DFT results

When PbGe$_{5}$P$_{6}$ in Cm is calculated with HSE06+D3(BJ), the calculated band gap E$_{g}$ is 0.00 eV.
When Hf$_{2}$CrAuC in P4/mmm (4 GPa) is calculated with DFT (PBEsol) (remark: without LO-TO splitting), the maximum zone-center phonon frequency (no LO-TO splitting) is 814 cm⁻¹.
When D022 VPt$_{3}$ in I4/mmm (-0.75% uniaxial deformation along [110]) is calculated with PET-OMat-S (machine-learned potential) (remark: without LO-TO splitting), the maximum zone-center phonon frequency (no LO-TO splitting) is 178 cm⁻¹.
We ran DFT-LDA on BaMg4Ga2Pb in P4/mmm and found that its average volume per atom is 24.7 A^3/atom.
We ran r2SCAN meta-GGA on ordered Cs$_{0.5}$Rb$_{0.5}$AlS$_{2}$ in C2 and found that its crystallographic density D$_{x}$ is 2.766 g/cc, its mean NN distance is 2.595 angstrom, its lattice constant a is 7.469 angstrom, its lattice constant b is 12.11 angstrom, its c-axis length is 5.766 angstrom and its ∠(a, c) of the conventional cell is 112.7 °.
We ran DFT (PBEsol) on Ti4AlSiN2 in P-6m2 and found that its resistivity ρ at 300 K is 21.3 uOhm cm.
We ran PBE0 on NaICl$_{2}$ in C2/c (+2% (001) biaxial strain, out-of-plane dimension fixed) and found that its lowest q = 0 optical phonon frequency ν$_{opt}$ (minus sign if imaginary) is 29.35 cm⁻¹.
When La$_{3}$GdY$_{4}$Bi$_{4}$ in C2/m is calculated with DFT (PBEsol), the crystallographic density D$_{x}$ is 8.324 g/cc, the mean NN distance is 3.139 angstrom, the lattice constant a is 6.311 angstrom, the lattice constant b is 17.69 angstrom, the c-axis length is 6.308 angstrom and the ∠(a, c) of the conventional cell is 90.43 °.
We ran DFT-LDA on Cd$_{2}$Fe$_{3}$Si in R$\bar{3}$m (+2.4% (0001) biaxial strain, out-of-plane dimension fixed) and found that its N(E) within ~0.2 eV of E$_{F}$ is 0.835 states/eV per atom, its spin polarization ratio near the Fermi energy is -53.57 %, its highest spin magnetic moment among all atomic sites is 1.846 μ_B and its average of the two in-plane principal stresses (tension taken as positive) is 7.827 GPa.
When BaCaCdS$_{3}$ in Cmcm is calculated with DFT (PBEsol) (remark: without LO-TO splitting), the maximum zone-center phonon frequency (no LO-TO splitting) is 304 cm⁻¹.
We ran PBEsol+U on HfZrN$_{2}$O in I4mm and found that its calculated band gap E$_{g}$ is 1.67 eV.
When Ni$_{2}$C in Pnnm is calculated with HISS, the N(E) within ~0.2 eV of E$_{F}$ is 0.146 states/eV per atom.
When CdAlSbSe in R3m is calculated with DFT (PBEsol), the CBM effective mass is 0.07 m₀.
When ZrSnO$_{4}$ in I$\bar{4}$m2 (+2.4% (001) biaxial strain, out-of-plane dimension fixed) is calculated with HSE06 hybrid DFT, the calculated E$_{g}$^dir is 4.826 eV.
We ran DFT (PBEsol) on FeCu$_{2}$Ga$_{4}$ in I4/mmm ((100) plane strained biaxially by -1%) and found that its lowest q = 0 optical phonon frequency ν$_{opt}$ (minus sign if imaginary) is 68.64 cm⁻¹.
When MgNi2Cu3 in P6/mmm is calculated with r2SCAN+rVV10, the average volume per atom is 12.9 A^3/atom.
When RhCu2Zn4 in I4/mmm is calculated with OFR2, the average volume per atom is 14.1 A^3/atom.
We ran HSE06+D3 on Hf$_{2}$ZrSSe$_{5}$ in Cm ((001) plane strained biaxially by -1%) (remark: without LO-TO splitting) and found that its maximum zone-center phonon frequency (no LO-TO splitting) is 305 cm⁻¹.
When MoO3 in P-421m is calculated with PBE0, the calculated band gap E$_{g}$ is 3.22 eV. Measurements on MoO3 (orthorhombic alpha-MoO3, Pnma) find a band gap of 3.2 eV.
When RbKCa2As2 in P4mm is calculated with r2SCAN meta-GGA, the lattice constant a is 5.134 angstrom, the c-axis length is 7.813 angstrom, the crystallographic density D$_{x}$ is 2.859 g/cc and the mean NN distance is 3.109 angstrom.
When TaW$_{2}$MoP$_{4}$ in P$\bar{6}$m2 is calculated with r2SCAN meta-GGA, the formation energy is -0.64 eV/atom.
We ran SOGGA11 on MgTiPtPd in F$\bar{4}$3m and found that its lowest q = 0 optical phonon frequency ν$_{opt}$ (minus sign if imaginary) is 72.56 cm⁻¹.
When ordered Mg$_{0.25}$Cd$_{0.75}$Se$_{0.25}$Te$_{0.75}$ in R3m is calculated with GAM, the C13 is 18.66 GPa, the C33 is 54.69 GPa, the C44 is 11.60 GPa, the Poisson's ratio (Voigt–Reuss–Hill average) is 0.311, the v$_{L}$ (polycrystal) is 3.196 km s⁻¹ and the speed of sound (shear waves, polycrystal) is 1.674 km s⁻¹.
When WV$_{2}$N in C2/m is calculated with HSE06 hybrid DFT (remark: doubtful: it includes the strain energy of another functional's geometry), the formation energy is -0.62 eV/atom.
We ran DFT (PBEsol) on NaAg$_{4}$Cl$_{5}$ in I4/mmm and found that its lowest q = 0 optical phonon frequency ν$_{opt}$ (minus sign if imaginary) is 20.70 cm⁻¹, its mean clamped-ion dielectric constant is 4.840, its zero-frequency electronic refractive index (directional average) is 2.200 and its birefringence (n$_{e}$ − n$_{o}$) is -0.029.
We ran TASK on LaYCu2O2Te2 in P4mm and found that its m$_{h}$* (harmonic average over directions) is 0.496 m₀.
When hexagonal Mn$_{3}$Ge ((0001) plane strained biaxially by +2.4%) is calculated with LDA+SOC, the magnetic moment is 2.17 Bohr magnetons per atom. As measured, unstrained Mn3Ge (D0_22, I4/mmm) has a saturation moment per atom of 0.23 μB (298 K, composition Mn3.4Ge).
When ordered CGe$_{0.5}$Si$_{3.5}$ in R3m is calculated with HSE12s+SOC, the calculated band gap E$_{g}$ is 0.00 eV.
We ran r2SCAN meta-GGA on ordered Ga$_{0.5}$Al$_{0.5}$As in P2/m and found that its lowest q = 0 optical phonon frequency ν$_{opt}$ (minus sign if imaginary) is 58.45 cm⁻¹, its lattice thermal conductivity (κ$_{xx}$ + κ$_{yy}$ + κ$_{zz}$)/3 at 300 K is 28.13 W/m·K and its average κ$_{L}$ at 300 K (isotopically pure) is 28.56 W/m·K. Experimentally, Ga0.5Al0.5As (alloy, F-43m) has a thermal conductivity of 11 W/(m K) (alloy).
We ran DFT-LDA on Sr$_{2}$AuSb in P4/mmm and found that its formation energy is -0.88 eV/atom.
When NaMg$_{4}$PAs$_{2}$ in P4/mmm is calculated with DFT (PBEsol) (remark: doubtful: two programs disagree under PBEsol), the lowest q = 0 optical phonon frequency ν$_{opt}$ (minus sign if imaginary) is -26.32 cm⁻¹.
We ran DFT (PBEsol) on lanthanum fluorosulfide (LaSF) in P$\bar{6}$m2 and found that its calculated E$_{g}$^dir is 1.443 eV. In experiments on LaSF (P4/nmm), the band gap is 2.8 eV (optical absorption edge).